Compound & Symmetry & Theory & Result & expt. \\
\hline
ZnAs2 & I4122 & r²SCAN & volume 21.5 Å³ per atom & ZnAs2 (P21/c): volume 23.29 Å³/atom (diffraction) \\
Pd$_6$AuIn$_5$ & Immm & r²SCAN & plasma frequency 6.90 eV; rms Fermi velocity 9.68 ×10⁵ m/s; resistivity times mean free path 10.3 ×10⁻¹⁶ Ω m²; lowest plasma frequency 6.74 eV; highest plasma frequency 7.17 eV; resistivity times mean free path along best axis 9.83 ×10⁻¹⁶ Ω m² & - \\
Sc6PdSb2 & P-62m & r²SCAN & volume 22.6 Å³ per atom & - \\
Hf$_2$Ta$_5$Fe$_6$ & R$\bar{3}$m & r²SCAN & log moment slope with log volume 1.97; hydrostatic bulk modulus 172 GPa & - \\
Cs$_2$TiIBr$_5$ & I4mm & r2SCAN with spin–orbit coupling & valence spin splitting 0.00 meV; conduction spin splitting 0.00 meV & - \\
CaAu$_6$Si$_2$ & P4/mmm & HSE & computed band gap 0.00 eV & - \\
Sc$_5$HfN$_5$ & C2/m & r²SCAN & field gradient Vzz (Hf) 3.81 ×10²¹ V/m²; field gradient's asymmetry (Hf) 0.37; quadrupole coupling size (Hf) 311 MHz; highest NQR line (Hf) 65.6 MHz & - \\
Na2CeNpN4 & P2/m & r²SCAN & energy above hull 0.0 meV/atom; cohesive energy 4.82 eV/atom; density 6.64 g/cm³; formation energy with spin-orbit coupling -1.140 eV/atom & - \\
Ca$_2$Pd$_2$Sn & C2/c & r²SCAN & shear modulus 24.5 GPa; Young's modulus 65.4 GPa; Poisson ratio 0.33; density 5.99 g/cm³; hydrostatic bulk modulus 65.1 GPa; universal anisotropy index 0.26 & - \\
Ag2SnTeS2 & Cmc21 & HSE & computed band gap 1.11 eV & - \\
K$_4$VP$_2$S$_9$ & Pna2$_1$ & r2SCAN+rVV10 & elastic constant (C11) 41.0 GPa; elastic constant (C12) 10.2 GPa; elastic constant (C13) 19.4 GPa; elastic constant (C22) 46.4 GPa; elastic constant (C23) 9.9 GPa; elastic constant (C33) 35.3 GPa & - \\
C$_3$H$_9$AlO$_9$ & R$\bar{3}$ & r2SCAN+rVV10 & electron density of states mass 5.0 m_e; effective density of conduction states at 300 K 2.8e+20 per cm³; distance to the next conduction band 0.08 eV; hole mass 12 m_e; hole density of states mass 15 m_e; effective density of valence states at 300 K 1.5e+21 per cm³ & - \\
ZrFePd$_6$ & P4/mmm & r²SCAN & interband ε2 (0.5 eV) 25; interband ε2 (0.75 eV) 22; interband ε2 (1 eV) 31; interband ε2 (1.25 eV) 34; interband ε2 (1.5 eV) 37; interband ε2 (2 eV) 34 & - \\
Rb5InPb8 & R-3m & r²SCAN & electrons per atom (filled shells, Rb 4p) 6.0; band centre from the valence band top (filled shells, Rb 4p) -12.81 eV; electrons per atom (filled shells, In 5s) 1.2; band centre from the valence band top (filled shells, In 5s) -5.26 eV; electrons per atom (filled shells, In 5p) 1.9; band centre from the valence band top (filled shells, In 5p) -3.21 eV & - \\
NbPd$_9$Sn$_2$ & P4/mmm & r²SCAN & bulk modulus 178 GPa & - \\
CuSe3I & R-3m & r2SCAN+rVV10 & volume 27.0 Å³ per atom & volume 26.84 Å³/atom (293 K, diffraction) \\
Na$_2$Ni$_5$O$_{10}$ & P$\bar{1}$ & r2SCAN+U & volume 11.2 Å³ per atom & - \\
FePd$_3$ & Imm2 & r²SCAN & colour CIELAB (L*) 84; colour CIELAB (a*) 1; colour CIELAB (b*) 2; colour CIELAB (C*) 2 & - \\
Ca2CuGa3 & Cm & r²SCAN & computed band gap 0.00 eV & - \\
La$_8$O$_8$Te$_3$Se & P4/mmm & r²SCAN & electrons per atom (filled shells, Te 5s) 1.7; band centre from the valence band top (filled shells, Te 5s) -9.91 eV; electrons per atom (filled shells, Te 5p) 4.7; band centre from the valence band top (filled shells, Te 5p) -1.41 eV; electrons per atom (filled shells, Se 4p) 4.8; band centre from the valence band top (filled shells, Se 4p) -1.51 eV & - \\
ZrV$_{14}$W & Cmmm & r²SCAN & formation energy 0.04 eV per atom & - \\
La2ZnPtO6 & R-3 & r²SCAN & cohesive energy with spin-orbit coupling 5.59 eV/atom & - \\
ScInS$_2$ & P6$_3$/mmc & r²SCAN & distance to the next valence band 1.25 eV & - \\
MoCrFe$_4$ & F$\bar{4}$3m & r²SCAN & nearest neighbours (Fe–Fe) 2.38 Å; nearest neighbours (Cr–Fe) 2.80 Å; nearest neighbours (Mo–Fe) 2.80 Å & - \\
Hf$_5$Al & Cmmm & r²SCAN & reflectance (450 nm) 52 %; reflectance (550 nm) 54 %; reflectance (633 nm) 61 %; reflectance (650 nm) 61 % & - \\
Fe3Pt & I4/mmm & r²SCAN & interband ε2 (0.5 eV) 62; interband ε2 (0.75 eV) 45; interband ε2 (1 eV) 29; interband ε2 (1.25 eV) 23; interband ε2 (1.5 eV) 21; interband ε2 (2 eV) 23 & - \\
Ca8P5Br & I-4 & r²SCAN & nearest neighbours (Ca–P) 2.82 Å; nearest neighbours (Ca–Br) 3.04 Å & - \\
RhIr$_2$ & Immm & r²SCAN & plasma frequency 8.55 eV; rms Fermi velocity 6.46 ×10⁵ m/s; resistivity times mean free path 4.66 ×10⁻¹⁶ Ω m²; lowest plasma frequency 7.98 eV; highest plasma frequency 9.12 eV; resistivity times mean free path along best axis 4.01 ×10⁻¹⁶ Ω m² & - \\
Sc$_6$Ni$_2$Ge & Immm & r²SCAN & formation energy -0.46 eV per atom & - \\
Y2Rh5SnSi2 & P4/mbm & r²SCAN & shear modulus 65.6 GPa; Young's modulus 173 GPa; Poisson ratio 0.32; density 8.64 g/cm³; hydrostatic bulk modulus 160 GPa; universal anisotropy index 0.04 & - \\
C$_{14}$H$_{12}$Ag$_2$N$_8$S$_2$ & Aea2 & r2SCAN+rVV10 & electrons per atom (filled shells, Ag 4d) 9.9; band centre from the valence band top (filled shells, Ag 4d) -2.39 eV; electrons per atom (filled shells, C 2p) 2.5; band centre from the valence band top (filled shells, C 2p) -5.54 eV; electrons per atom (filled shells, N 2p) 3.4; band centre from the valence band top (filled shells, N 2p) -4.31 eV & - \\
SrNi(CN)4·5H2O & C2/m & r2SCAN+rVV10 & nearest neighbours (O–H) 0.97 Å; nearest neighbours (C–N) 1.16 Å; nearest neighbours (Ni–C) 1.81 Å; nearest neighbours (Sr–O) 2.60 Å & - \\